Simulation summary

r2SCAN+D3(BJ) gives ZnSeO4 (space group I41/a) (+0.75% uniaxial strain along [100]) an optical transition energy (median) of 9.750 eV.

r2SCAN meta-GGA gives As1 In6 N1 P4 (space group P3m1, No. 156) a theoretical band gap of 0.0 eV.

r2SCAN meta-GGA gives the Cr-Rh-Ni compound CrRhNi₂ (space group F222, No. 22) (-1.2% biaxial strain in the (001) plane) (remark: doubtful) a reflectivity R(λ = 589 nm) of 64.80 %, a real refractive index (589 nm) of 2.911, a 589 nm extinction coefficient of 4.217, a real refractive index (193 nm) of 0.870 and a 193 nm extinction coefficient of 2.190.

r2SCAN meta-GGA predicts that the Co-Ni-Cu-Al compound CoNiCu₄Al₄ (space group Cm, No. 8) (+0.5% uniaxial strain along [001]) has an average volume per atom of 13 Å³ per atom.

r2SCAN meta-GGA gives niobium boride (NbB₂) (space group R3̄m, No. 166) (on the lattice of MoB2) a near-Fermi-level density of states (DOS, window half-width ≈ 0.2 eV) of 0.117 states/eV per atom.

HSEsol predicts that the Fe-Co-Ni compound FeCo₂Ni₂ (space group R3m, No. 160) (+0.75% biaxial strain in the (0001) plane) (remark: doubtful: the cells may be in different spin or electronic states, so their differences needn't come from the stated change) has a near-Fermi-level density of states (DOS, window half-width ≈ 0.2 eV) of 0.321 states/eV per atom, a spin polarization around the Fermi energy of -35.92 % and a maximum site-projected spin moment of 3.105 μ_B.

GGA-PBEsol gives Rb2K2CdBi2 (space group R-3m) (+1% biaxial strain in the (10-10) plane) an electron effective mass m* of 0.17 m_e.

r2SCAN meta-GGA predicts that Cd3STe2 (space group Imm2) has a harmonic average of the effective mass of holes over crystal directions of 0.234 m_e.

PET-OMat-S (machine-learned potential) predicts that vanadium ruthenium tungsten nitride (VRu₂WN₄) (space group P3m1, No. 156) has a formation energy from the elements of 0.0 eV per atom.

rVV10 gives C14H18Au2Cl4N2 (space group C2/m) a harmonic average of the effective mass of holes over crystal directions of 1.259 m_e.

PET-OMat-S (machine-learned potential) gives the Ti-W compound Ti₂W₅ (space group C2/m, No. 12) (-0.8% uniaxial strain along [010]) an average volume per atom of 16 Å³ per atom.

rVV10 predicts that C₁₀H₄Br₄N₂ (space group Cc, No. 9) has an average volume per atom of 15 Å³ per atom. Experiment gives it a volume of 15.21 Å³/atom (110 K, diffraction).